BaRuFeS6 (P-6m2) by DFT-LDA -> ΔH_f -0.93 eV per atom
Y6WO12 (#148), uniaxial strain ε = +2.4% along [0001] by PET-MAD-S 1.6 (machine-learned potential) -> mean atomic volume 13.7 A^3/atom; vs experiment: unstrained Y6WO12 (R-3): volume = 13.45 Å³/atom (diffraction)
ordered Sc0.5Al0.5N (#12) by HSE06 hybrid DFT -> calculated bandgap energy 2.69 eV
BaPtZn (#187) by r2SCAN meta-GGA -> a 4.420 Å, c lattice constant 4.627 Å, mass density 8.438 g/cm^3, average nearest-neighbour interatomic distance 2.849 Å
Hg2Mg4S3Se3 (#156) by DFT-LDA -> calculated direct gap E_g,dir 0.832 eV
ordered In0.25Al0.75P (#115) by r2SCAN meta-GGA (remark: without LO-TO splitting) -> top zone-centre optical mode 462 cm-1
GeBiTe2Se (#5), (001) in-plane biaxial strain of +1% by rVV10 (remark: without LO-TO splitting) -> top zone-centre optical mode 272 cm-1
Ti6N (#162), (0001) in-plane biaxial strain of +0.5% by r2SCAN meta-GGA -> strain perpendicular to the (0001) plane -0.287 %
Mo2RhCu (#47) by DFT (PBEsol) (remark: without LO-TO splitting) -> top zone-centre optical mode 241 cm-1
PbSi7C2Ge6 (#44) by r2SCAN meta-GGA -> mean atomic volume 18.9 A^3/atom
PbHg2MgTeS3 (#1) by DFT (PBEsol) -> elastic Debye temperature θ_D 143.5 K
Cu2GaBSe4 (#82) by DFT (PBEsol) -> calculated bandgap energy 0.91 eV
rocksalt NaBr by DFT-LDA -> VRH shear modulus G 14.24 GPa, isotropic Young's modulus in the Voigt–Reuss–Hill (VRH) scheme 36.22 GPa, single-crystal elastic constant C11 57.37 GPa, single-crystal elastic constant C12 11.05 GPa, single-crystal elastic constant C44 10.17 GPa; vs experiment: shear modulus = 11.4 GPa, Young's modulus = 29 GPa, C11 = 38.7 GPa (rock-salt, single crystal, 293 K), C12 = 10.29 GPa (300 K), C44 = 10.7 GPa (4.2 K)
Ag2O3 (#43), uniaxial strain ε = -1.5% along [001] by HSE06 hybrid DFT -> calculated direct gap E_g,dir 2.094 eV, strain energy 0.365 meV atom⁻¹, stress along the uniaxial loading direction (positive for tension) -0.600 GPa
ordered Sn2Se0.5S2.5 (#6) by rVV10 -> mean nearest-neighbour (NN) distance of selenium for a coordination number of 3 2.778 Å, mean nearest-neighbour (NN) distance of sulfur for a coordination number of 3 2.737 Å
YBr2Cl (#1), at the lattice parameters of ScBr2Cl by rVV10 -> lowest ω_opt(Γ) (< 0 if imaginary) 51.31 cm-1